Simulation summary

DFT-PBEsol predicts that SrAuSb in P-6m2 ([11-20] axis strained uniaxially by +0.8%) (remark: without LO-TO splitting) has an ω_max(Γ) of 156 1/cm.
DFT-r2SCAN predicts that ordered Ga₀.₇₅Al₀.₂₅As₀.₅Sb₀.₅ in Pmm2 (lattice parameters set to Ga₃AlP₂Sb₂ values) (remark: without LO-TO splitting) has an ω_max(Γ) of 377 1/cm.
PET-OMat-S (machine-learned potential) predicts that LaMoN₃ in Ama2 (remark: without LO-TO splitting) has an ω_max(Γ) of 880 1/cm.
DFT-r2SCAN predicts that KSbO₂ in C2/c (remark: without LO-TO splitting) has an ω_max(Γ) of 613 1/cm.
DFT-PBEsol predicts that InGaTe in P3m1 ([0001] axis strained uniaxially by +2%) (remark: without LO-TO splitting) has an ω_max(Γ) of 141 1/cm.
DFT-PBEsol predicts that MgAu2SnTe4 in I-4 (remark: without LO-TO splitting) has an ω_max(Γ) of 241 1/cm.
MACE-MPA-0 (machine-learned potential) predicts that Pb₆S₅Se in P-3m1 (remark: without LO-TO splitting) has an ω_max(Γ) of 260 1/cm.
rev-vdW-DF2 gives TaPt₃ in Pm-3m (remark: without LO-TO splitting) an ω_max(Γ) of 160 1/cm.
DFT-r2SCAN gives Ag2PbSeTe2 in Cmc21 (remark: without LO-TO splitting) an ω_max(Γ) of 157 1/cm.
PET-OMat-S (machine-learned potential) predicts that SnSi₁₃ in R3m (remark: without LO-TO splitting) has an ω_max(Γ) of 500 1/cm.
DFT-HSE06 predicts that MoAlB₄ in P6/mmm ([1-100] axis strained uniaxially by -1.6%) (remark: without LO-TO splitting) has an ω_max(Γ) of 941 1/cm.
r2SCAN+D3(BJ) gives LaScO₃ in P-6m2 (remark: without LO-TO splitting) an ω_max(Γ) of 662 1/cm.
r2SCAN+D3(BJ)-ATM predicts that thortveitite (Sc₂Si₂O₇) in C2/m ((100) biaxial strain, ε = +3%) (remark: without LO-TO splitting) has an ω_max(Γ) of 1157 1/cm.
DFT-r2SCAN predicts that K2ScRuO6 in Fm-3m (remark: without LO-TO splitting) has an ω_max(Γ) of 808 1/cm.
DFT (LDA) predicts that LaAlGe in P-6m2 (remark: without LO-TO splitting) has an ω_max(Γ) of 349 1/cm. Experimentally, LaAlGe (body-centred tetragonal, I41md) has a highest zone-centre phonon of 353 cm⁻¹ (single crystal, 300 K, polarised Raman).
MACE-MPA-0 (machine-learned potential) predicts that ordered MgS₀.₅Te₀.₅ in R3m (remark: without LO-TO splitting) has an ω_max(Γ) of 350 1/cm.
GFN1-xTB (tight binding) predicts that Ti in P6/mmm (-0.75% uniaxial strain along [0001]) (remark: without LO-TO splitting) has an ω_max(Γ) of 279 1/cm.
DFT-r2SCAN gives InAlO₃ in R3c (remark: without LO-TO splitting) an ω_max(Γ) of 701 1/cm.
DFT-PBEsol predicts that In₅AlAs₃P₃ in P3m1 (remark: without LO-TO splitting) has an ω_max(Γ) of 370 1/cm.
DFT-r2SCAN gives Pd4Cu3 in R3 (remark: without LO-TO splitting) an ω_max(Γ) of 225 1/cm.
optB88-vdW gives Pb₃SnSeTe₃ in P4/mmm (remark: without LO-TO splitting) an ω_max(Γ) of 110 1/cm.
DFT-r2SCAN predicts that anti-CdI2-type Ti₂O in P-3m1 (under +3% shear between [11-20] and [1-100]) (remark: without LO-TO splitting) has an ω_max(Γ) of 503 1/cm.
DFT-HSE06 predicts that SrZn₃Al in I4mm (remark: without LO-TO splitting) has an ω_max(Γ) of 255 1/cm.
DFT-PBEsol predicts that CrAl₅ in P6₃22 (remark: without LO-TO splitting) has an ω_max(Γ) of 438 1/cm.